Formula, Space group, System, Method, Result, lab value
wurtzite-derived Mg2PN3, -, "cobalt on the magnesium site (CoMg), on 1 of 12 sublattice sites", r2SCAN50, calculated largest gap near E_F 7.729 eV; calculated gap between the highest occupied and lowest unoccupied levels 7.729 eV; total spin moment m_s of the cell 3 μ_B; maximum local spin moment 2.705 μ_B, "undoped Mg2PN3 (Cmc21): band gap 5.0 eV (powder, diffuse reflectance)"
Sn2Ge2Se3Te, Pm, "I substituting for Te (3-fold site), 1 in 4", hybrid DFT (HSE06), calculated largest gap near E_F 0.864 eV; calculated gap between the highest occupied and lowest unoccupied levels 0.000 eV, -
ZrSnSe4, Cmc21, -, vdW-DF-cx, calculated largest gap near E_F 0.483 eV; calculated gap between the highest occupied and lowest unoccupied levels 0.483 eV, -
ordered In0.125Ga0.875P, R3m, "tellurium on the phosphorus site (TeP) (site 3 of 8), on 1 of 24 sublattice sites", hybrid DFT (HSE06), calculated largest gap near E_F 2.021 eV; calculated gap between the highest occupied and lowest unoccupied levels 0.000 eV, -